Simulation summary

Compound  Space group  Theory  Calculated energy gap [eV]  experimental value
Al1 O3 Sb1  R-3  HSE  3.8  -
Ba3Lu4O9  R3  DD-r2SCANH with spin-orbit coupling  6.0  band gap = 5.64 eV (powder, diffuse reflectance)
Ba2 Ca1 O3  P-3m1  HSE  3.7  -
Ba1 O4 Sn3  P-3m1  HSE  2.0  -
B6 Ba2 O13 Zn2  P-1  HSE  6.2  -
La2 Mg1 O2 Se2  P-4m2  DD-r2SCANH with spin-orbit coupling  4.2  -
Ag1 Ca2 O6 Sb1  P21/c  HSE  2.5  -
Os1 P1 Zr1  P-62m  r2SCAN+rVV10  0.0  band gap = 0 eV (C22 (Fe2P type), a metal, no gap)
C5 O1 Ta1 Ti5  C2/m  r²SCAN  0.0  -
Br1 Se15 V16  Cm  r²SCAN  0.0  -
O3-NaRhO2  R-3m  DD-r2SCANH with spin-orbit coupling  3.5  band gap = 1.8 eV (298 K, UV-vis diffuse reflectance)
F3 Fe1 Na1  Cmcm  r2SCAN+U  3.1  -
Sc16TiGe15O56  R-3m  r²SCAN  3.6  -
LiVN2  Pna21  DD-RSH-CAM  2.6  -
olivine-type Mg2SiS4  -  HSE  4.0  -
Cd2Ge2As3P  C2  evGW0  0.7  -